Calculated properties

DFT-r2SCAN predicts that Mg₂GeSeBrCl₃ (space group P3m1) has an incompressibility of 15 GPa.
DFT-r2SCAN predicts that K₄WO₅ (space group I4) has an incompressibility of 31 GPa.
r2SCAN+rVV10 predicts that Rb₂AgSbTe₄ (space group Fddd) has an incompressibility of 19 GPa.
DFT-r2SCAN predicts that Sr₇LaIr₄Nb₄O₂₄ (space group P1) has an incompressibility of 186 GPa.
r2SCAN+rVV10 predicts that Zn₂Be₃O₅ (space group Cmc2₁) has an incompressibility of 193 GPa.
DFT-r2SCAN gives Ti4C3As (space group P63/mmc) an incompressibility of 214 GPa.
DFT-r2SCAN gives thenardite-type Cd₂SiO₄ an incompressibility of 130 GPa. Experimentally, it has a bulk modulus of 119.2 GPa (single crystal, 298 K, single-crystal X-ray diffraction in a diamond-anvil cell to 9.51 GPa).
DFT-r2SCAN gives GaAl₂N₃ (space group Imm2) an incompressibility of 206 GPa.
DFT-r2SCAN gives La₂Ru (space group Pnma) an incompressibility of 47 GPa.
r2SCAN+D4 gives Lu₂C (space group R-3m) an incompressibility of 78 GPa.
DFT-r2SCAN gives Ti4Si2Te (space group Cmce) an incompressibility of 125 GPa.
DFT-r2SCAN predicts that CaTi4SiN3 (space group Pmma) has an incompressibility of 104 GPa.
r2SCAN+D4 gives Fr3SbTe3 (space group P213) an incompressibility of 9 GPa.
DFT-r2SCAN predicts that AlCr₃O₆ (space group R3) has an incompressibility of 240 GPa.
DFT-r2SCAN predicts that Mg4InGa7Te16 (space group P1) has an incompressibility of 29 GPa.
DFT-r2SCAN gives Y₃Hf₃TiN₈ (space group R-3m) an incompressibility of 208 GPa.
DFT-r2SCAN gives GdMg₁₁Si₁₂O₃₆ (space group Pmm2) an incompressibility of 210 GPa.
r2SCAN+U+rVV10 predicts that Ni₄MnRe₂As₄TeO₂₆ (space group P3) has an incompressibility of 99 GPa.
r2SCAN+rVV10 predicts that AlW₃Te₆ (space group Imm2) has an incompressibility of 78 GPa.
DFT-r2SCAN gives TaIr₃Au₂ (space group P-3m1) an incompressibility of 248 GPa.
DFT-PBEsol gives SrPd₂As₂ (space group I4/mmm) an incompressibility of 93 GPa.
DFT-r2SCAN gives LiBC₇ (space group Pmmm) an incompressibility of 136 GPa.
r2SCAN+rVV10 predicts that NaLi₂Co₄Ga₅ (space group P4/nmm) has an incompressibility of 30 GPa.
DFT-r2SCAN gives Pd13Te3 (space group Fd-3m) an incompressibility of 148 GPa.